DFT results

SnSiTe3 (space group No. 162) was studied in HSE, where its calculated band gap equals 0.0 eV. Within HSE, C20H8I2Mn2O8S2 (space group P-1) is found to have a calculated smallest direct gap of 3.012 eV. WSb4 (space group No. 15) was studied in GGA-PBEsol, where its bulk modulus equals 74 GPa. ε-Cu3Sn (space group Pmmn) (-1.2% uniaxial strain along [010]) was studied in PET-OMAD-S (machine-learned potential), where its volume equals 14 Å³/atom. In the lab, unstrained Cu3Sn (Pmmn) shows a volume of 14.05 Å³/atom (diffraction). Within r²SCAN+D3(BJ), C3Se2 (space group Cmce) is found to have a mean electron mass of 1.06 m_e. Within r²SCAN, CoPb2 (space group Fddd) is found to have a calculated band gap of 0.0 eV. SnCdCu2SeTe3 (space group No. 40) was studied in MACE-MPA-0 (machine-learned potential), where its shear modulus (Hill average) equals 15.07 GPa, its Young's modulus (Hill average) equals 40.38 GPa, its highest zone-centre vibration of the computed cell equals 184.1 cm⁻¹, its energy relative to the Cm order equals 6.005 meV/atom, its Poisson's ratio (Hill average) equals 0.340 and its longitudinal speed of sound in a polycrystal equals 3.296 km/s. Within MS-PBEl, Ag6Ti2HfMg3 (space group No. 65) (+2% uniaxial strain along [100], other dimensions held) is found to have a net moment of 0.3 μB/atom. Within PET-OMAD-S (machine-learned potential), BiAu4In2Sb (space group No. 38) (-1.6% uniaxial strain along [010]) is found to have a volume of 22 Å³/atom. Xe (space group No. 229) (at 1 GPa) was studied in G0W0+BSE, where its median energy of the optical transitions equals 10.86 eV. C18H22Al2O4Se2 (space group No. 2) (at 3 GPa) was studied in rVV10, where its volume equals 9 Å³/atom. Experimentally, C18H22Al2O4Se2 (P-1) at ambient pressure has a volume of 11.39 Å³/atom (163 K, diffraction). γ-Sn2Bi2O7 (-2% biaxial strain in the (110) plane) was studied in HLE16 (remark: doubtful), where its mean electron mass equals 1.91 m_e. Mn2B2Ga (space group No. 65) was studied in PBEsol+DMFT, where its largest lasting moment of a d shell in the paramagnet equals 0.560 μB, its largest instantaneous moment of a d shell equals 1.927 μB and its mass enhancement of the quasiparticles equals 1.707. Within GGA-PBEsol, Ca2Y2O4IBr (space group P4mm) is found to have an energy of formation of -3.0 eV/atom. ZrSrN2 (space group No. 166) was studied in SevenNet-0 (machine-learned potential), where its lowest optical phonon at the zone centre (negative if imaginary) equals 72.69 cm⁻¹. Within LDA+SOC, NiAs-type AlAs (space group No. 194) (+1% uniaxial strain along [0001]) is found to have a density of states within about 0.2 eV of the Fermi level of 0.215 states/eV per atom and a mean Fermi velocity of 6.380 10⁵ m/s.